Computed values

orthorhombic Ti2CuAl [Pmmm] by LDA -> D(E) averaged from about 0.2 eV below to about 0.2 eV above EF 0.902 states/eV per atom
trigonal HfTaSnTe6 [P3m1], uniaxial [1-100] strain of -1.5% by rev-vdW-DF2 -> D(E) averaged from about 0.2 eV below to about 0.2 eV above EF 0.610 states/eV per atom, E_strained − E_unstrained 1.203 meV/atom, σ_uniaxial (tensile > 0) -0.813 GPa
tetragonal CoMn [P4/mmm], using the IrMn cell parameters by HSE -> magnetic moment per atom 0.9 Bohr magnetons per atom
trigonal Co3NiGa2 [P-3m1] by PET-OMat-S (machine-learned potential) -> elastic tensor component C44 58.89 GPa, Poisson's ratio (Voigt–Reuss–Hill average) 0.345, longitudinal wave speed cL in a polycrystal 5.426 km/s, vt (polycrystal) 2.636 km/s, Debye temperature derived from elastic moduli 389.8 K
trigonal LaAlO3 [P3m1] by r²SCAN -> cell volume per atom 13 Å3/atom [experiment: LaAlO3 (Pm-3m): volume 11.08 Å³/atom (diffraction)]
BaF2 [P63/mmc], at 12 GPa by HSE -> calculated lowest direct bandgap 8.038 eV, harmonic average of the effective mass of holes over crystal directions 1.944 m_e, median energy of optical excitations 15.68 eV [experiment: BaF2 (Fm-3m) at ambient pressure: smallest direct gap 11.0 eV (far-UV reflectance)]
H2Zn2O3 [P-3m1] by sX-LDA -> calculated lowest direct bandgap 3.922 eV
monoclinic AlGaS2Se [Cm] by HSE12 -> calculated band gap Eg 2.4 eV
orthorhombic RuSi2 [Immm] by LDA -> calculated band gap Eg 0.0 eV
tetragonal Cr3NiN [P-4m2] by HSE (remark: doubtful: it includes the strain energy of another functional's geometry) -> heat of formation 0.6 eV atom⁻¹
orthorhombic Fe4Co3Mn [Pmmm] by PET-OMat-S (machine-learned potential) (remark: without LO-TO splitting) -> highest phonon wavenumber at q = 0 (without LO–TO splitting) 275 1/cm
trigonal Sr2CoZnO2S2 [P3m1] by LDA -> maximum local spin moment 2.288 Bohr magnetons
cubic BaSiF6 [Fm-3m] by PET-MAD-S 1.6 (machine-learned potential) -> cell volume per atom 20 Å3/atom [experiment: BaSiF6 (R-3m): volume 13.08 Å³/atom (diffraction)]
monoclinic AmCl2 [P21/c] by r²SCAN -> me* 0.37 m_e
trigonal CsAgPtF6 [P312], using the RbAgPtF6 cell parameters by TASK (remark: doubtful) -> me* 4.13 m_e
tetragonal CaPt2ZnGa [P4/nmm] by r²SCAN-L -> D(E) averaged from about 0.2 eV below to about 0.2 eV above EF 0.363 states/eV per atom
trigonal InAlW2O8 [P-3m1] by r²SCAN (remark: doubtful) -> me* 2.49 m_e
tetragonal YCr2Ge2 [I4/mmm] by r²SCAN -> cell volume per atom 18 Å3/atom
cubic Ca6Mg2N [Fm-3m] by r²SCAN -> cell length a 10.33 angstrom, density ρ 1.829 g/cm3, avg. NN distance rNN 2.703 angstrom
tetragonal Fe4Ga [I4/m] by N12 (remark: doubtful: it includes the strain energy of another functional's geometry) -> heat of formation -0.1 eV atom⁻¹
tetragonal CoIn2Ni2 [I4mm] by PET-OMat-S (machine-learned potential) -> Hill shear modulus 36.29 GPa, VRH Young's modulus 99.15 GPa, elastic tensor component C11 140.2 GPa, elastic tensor component C12 116.3 GPa, elastic tensor component C13 113.3 GPa, elastic tensor component C33 144.0 GPa
trigonal Rh4NiPt5 [P3m1], using the Rh4NiCu5 cell parameters by r²SCAN -> avg. NN distance rNN 2.543 angstrom, average distance from the Pt site to its 12 nearest neighbors 2.634 angstrom
monoclinic TeSe3O8 [Pm], uniaxial [010] strain of -1% by DD-r²SCANH -> photon energy at which the absorption coefficient reaches 10 μm⁻¹ 5.981 eV, R(589 nm) 11.22 %, real refractive index (589 nm) 2.007, extinction coefficient at 589 nm 0.000, real refractive index (193 nm) 3.106, extinction coefficient at 193 nm 0.664
CO2 [P42/mnm], at 4 GPa by rVV10 -> bulk modulus B0 34 GPa [experiment: CO2 (Pa-3) at ambient pressure: bulk modulus 8 GPa (from measured speeds of sound)]